With r²SCAN+SOC, we obtain for YTi2Al6 in P6/mmm a volume per atom of 18 Å^3/atom.
Calculations on A15 V3Ga in Pm-3n (-1.5% biaxial strain in the (001) plane) with HSE yield a volume per atom of 13 Å^3/atom.
With HSE12s, we obtain for FeCd2Ag in P4/mmm (+3% biaxial strain in the (001) plane) (remark: doubtful) a volume per atom of 19 Å^3/atom.
With HSE, we obtain for AgAlS2 (silver aluminum sulfide) in R-3m (-2.4% uniaxial strain along [1-100]) a volume per atom of 19 Å^3/atom. As measured, unstrained AgAlS2 (P3m1) has a volume of 18.14 Å³/atom (diffraction).
With GGA-PBEsol, we obtain for B3 In1 N4 in P-43m (+1% biaxial strain in the (111) plane) a volume per atom of 8 Å^3/atom.
Calculations on half-Heusler TiCoAs in F-43m (at 12 GPa) with SCAN yield a volume per atom of 13 Å^3/atom.
Calculations on Ag6BiSb in Pmm2 with r²SCAN yield a volume per atom of 20 Å^3/atom.
With r²SCAN, we obtain for intermetallic CuCo5 in P-62m a volume per atom of 11 Å^3/atom.